DFT results

Calculations on CuAu-type NiPt (shear strain of +4.5% between the [001] and [100] directions) with DFT-r2SCAN yield a net moment of 0.63 μB per atom. In the lab, unstrained NiPt (disordered, Fm-3m) shows a saturation moment per atom of 0.25 μB (disordered, vibrating sample magnetometer). With PBEsol+SOC, we obtain for UIr2Si2 in #129 (remark: not the ground state) a net moment of 0.15 μB per atom. With DFT-PBEsol, we obtain for manganese arsenide in #62 (cell parameters taken from MnP) a net moment of 0.62 μB per atom. In the lab, unstrained MnAs (NiAs type, P63/mmc) shows a saturation moment per atom of 1.7 μB. Calculations on AgMnF3 in #221 (cell parameters taken from AgZnF3) with DFT-r2SCAN yield a net moment of 0.97 μB per atom. With DFT-HSE06, we obtain for BeFe2Si in Fm-3m (on the lattice of CoFe2Si) a net moment of 0.45 μB per atom. With mBEEF, we obtain for ZrVSi2O7 in #5 (ferromagnetic (001) sheets with alternating magnetization) a net moment of 0.00 μB per atom. Calculations on Fe4Ni5 in #139 with DFT-PBEsol yield a net moment of 1.52 μB per atom. Calculations on FeRuO4 in #109 (cell parameters taken from FeSbO4) with DFT-r2SCAN (remark: doubtful) yield a net moment of 0.00 μB per atom. With revTPSS, we obtain for rutile VO2 in P42/mnm (-2.25% uniaxial strain along [110], other dimensions held) a net moment of 0.33 μB per atom. With LDA (VWN), we obtain for Cu3Au-type VPt3 (biaxially strained by +1% in the (001) plane) a net moment of 0.32 μB per atom. Experimentally, unstrained VPt3 (Pm-3m) has a saturation moment per atom of 0.025 μB (4.2 K, high-field magnetization to 150 kOe). With DFT (LDA), we obtain for MnAl6Ge2 in #189 (cell parameters taken from MnAl6Sn2) a net moment of 0.04 μB per atom. Calculations on CsMnSb in #129 with vdW-DF-C09 yield a net moment of 0.00 μB per atom. With r2SCAN+SOC, we obtain for Ba2UMnS6 in Fm-3m (+0.5% uniaxial strain along [110]) a net moment of 0.49 μB per atom. Calculations on iron monosilicide in #14 with vdW-DF2 yield a net moment of 0.41 μB per atom. In the lab, FeSi (phase not stated) shows a saturation moment per atom of 0.1 μB (5 K, disordered alloy, per Fe atom, magnetisation measurements). With DFT-PBEsol, we obtain for CuCo2CrO4 in #12 (biaxially strained by +2.4% in the (001) plane) a net moment of 0.53 μB per atom. Calculations on CrRh4 in I4/m (-3% biaxial strain in the (001) plane, other dimensions held) with MS-B86bl yield a net moment of 0.36 μB per atom. Calculations on NpAl3 in #221 (+4.5% strain along the [110] axis, no transverse cell relaxation) with SCAN+rVV10 (remark: not the ground state) yield a net moment of 1.06 μB per atom. Calculations on Mn3Se4 in Fd-3m with DFT (LDA) (remark: not the ground state; doubtful: the result may owe much to the strain of another method's geometry) yield a net moment of 1.86 μB per atom. With PBEsol+SOC, we obtain for MnAl3 in #136 (biaxially strained by +0.8% in the (001) plane) a net moment of 0.25 μB per atom. Calculations on alpha-manganese sulphate (shear strain of +4.5% between the [010] and [100] directions) with LDA+U yield a net moment of 0.83 μB per atom. Calculations on MoPt3 in #221 (biaxially strained by -1.5% in the (001) plane) with DFT-r2SCAN yield a net moment of 0.53 μB per atom. With DFT (LDA), we obtain for UCo2Ge2 in #123 a net moment of 0.25 μB per atom. With DFT-PBEsol, we obtain for Fe5BGe2 in #140 (cell parameters taken from Fe5BSi2) a net moment of 1.01 μB per atom. With OFR2, we obtain for BaMoAsO6 in P312 a net moment of 0.11 μB per atom. With DFT-r2SCAN, we obtain for GdSH in #187 a net moment of 2.33 μB per atom. With DFT-PBEsol, we obtain for Fe5Co2Pd in I-4m2 (+1.5% biaxial strain in the (001) plane) a net moment of 2.10 μB per atom. With PBEsol+SOC, we obtain for neptunium disilicide in #15 a net moment of 0.00 μB per atom. With DFT-r2SCAN, we obtain for Mg4MnCd3S4Te4 in Cm (+4.5% uniaxial strain along [010], other dimensions held) a net moment of 0.31 μB per atom. With DFT-PBEsol, we obtain for BaMn2PSb in #107 (ferromagnetic (001) sheets with alternating magnetization) a net moment of 0.00 μB per atom. With r2SCAN+rVV10, we obtain for BaLaFeSnO6 in #7 (cell parameters taken from SrLaFeSnO6) a net moment of 0.50 μB per atom. With DFT-HSE06, we obtain for IrCo2Cu2Al in #44 (at p = 3 GPa) a net moment of 0.78 μB per atom. With HSE12, we obtain for chromium selenide bromide in #12 (moments aligned ↑↑↓) a net moment of 0.33 μB per atom.